DFT results

Formula  Symmetry  Case  Functional  Atomic volume [A^3/atom]  measured
titanium(IV) sulfide  I4_1/amd  -  SevenNet-0 (machine-learned potential)  19.7  TiS2 (C2/m): volume 39.12 Å³/atom (diffraction)
antifluorite sodium selenide  -  -  DFT (LDA)  24.5  volume 26.31 Å³/atom (diffraction)
TiAgAl2  P4/mmm  -  PW91  16.4  -
Co6WTa  P-6m2  -  PET-OMat-S (machine-learned potential)  11.8  -
B3 aluminum antimonide  -  -3% uniaxial strain along [110]  DFT-PBE  29.8  unstrained AlSb (F-43m): volume 28.86 Å³/atom (diffraction)
CrB-type vanadium monoboride  -  -  DFT-PBEsol  8.9  volume 9.43 Å³/atom (diffraction)
AlGaN2  P4/mmm  -0.75% uniaxial strain along [110]  DFT-PBEsol  8.9  -
fcc Ir  Fm-3m  -  BLYP  15.3  volume 14.15 Å³/atom (diffraction)
Os  P63/mmc  at 3 GPa  DFT-PBE  14.2  Os (P63/mmc) at ambient pressure: volume 13.98 Å³/atom (diffraction)
zinc silicon nitride  R3m  +1.5% biaxial strain in the (11-20) plane  PET-OMAD-S (machine-learned potential)  10.7  -
bcc gold  -  -  DFT-PBE  18.2  Au (Fm-3m): volume 16.88 Å³/atom (293 K, diffraction)
rhombohedral perovskite potassium niobium oxide  -  at 2 GPa  WC  12.7  KNbO3 (P4mm) at ambient pressure: volume 12.98 Å³/atom (diffraction)
CsCl-type ruthenium aluminide  -  -  SevenNet-l3i5 (machine-learned potential)  13.6  volume 13.39 Å³/atom (diffraction)
AlNaSi  F-43m  -  DFT-PBEsol  20.3  AlNaSi (P4/nmm): volume 21.03 Å³/atom (diffraction)
6H-silicon carbide  P6_3mc  -1.5% uniaxial strain along [0001]  DFT-PBEsol  10.2  unstrained SiC (6-layer polytype, P63mc): volume 10.36 Å³/atom (diffraction)
rock salt sodium fluoride  Fm-3m  -3% uniaxial strain along [110]  PBE+D3  12.4  unstrained NaF (Fm-3m): volume 12.44 Å³/atom (303 K, diffraction)
delta-HAlO2  Pmn2_1  -  PBE+D3(BJ)  7.2  volume 7.05 Å³/atom (diffraction)
zinc blende tin carbide  -  -  vdW-DF-cx  16.1  -
AlBN2  R3m  -  PET-OMAD-S (machine-learned potential)  8.2  -
Rb4I3Br  Pm-3m  -  PET-OMAD-S (machine-learned potential)  46.6  -
WVC  I-4m2  -  DFT-r2SCAN  11.8  -
SnMg8Si3  Pm-3m  -  PET-OMAD-S (machine-learned potential)  22.1  -
LiC  Immm  at 4 GPa  DFT-PBEsol  10.7  LiC (Immm) at ambient pressure: volume 11.99 Å³/atom (diffraction)
Au2SnIn  P3m1  -  DFT-r2SCAN  23.9  -
Sn3Ni4Hf4Ge  P-43m  -  PET-OMAD-S (machine-learned potential)  17.8  -
InAl2P2As  P3m1  -  DFT-PBE  23.5  -
antifluorite Na2S  Fm-3m  +2% biaxial strain in the (001) plane  MACE-MPA-0+D3(BJ) (machine-learned potential)  23.2  unstrained Na2S (Fm-3m): volume 23.39 Å³/atom (diffraction)
Ti3AlC  Pm-3m  -1.5% biaxial strain in the (001) plane  r2SCAN+rVV10  14.1  -
zinc blende indium(III) phosphide  F-43m  at 4 GPa  PET-MAD-S 1.6 (machine-learned potential)  24.3  InP (F-43m) at ambient pressure: volume 25.03 Å³/atom (diffraction)
zinc blende ZnS  -  at 9 GPa  DFT-PBEsol  17.5  ZnS (F-43m) at ambient pressure: volume 19.09 Å³/atom (diffraction)
Mo2WTa  Fm-3m  -  PET-MAD-S 1.6 (machine-learned potential)  16.3  -
CdZn2Ba3  P-3m1  -  DFT (LDA)  31.5  -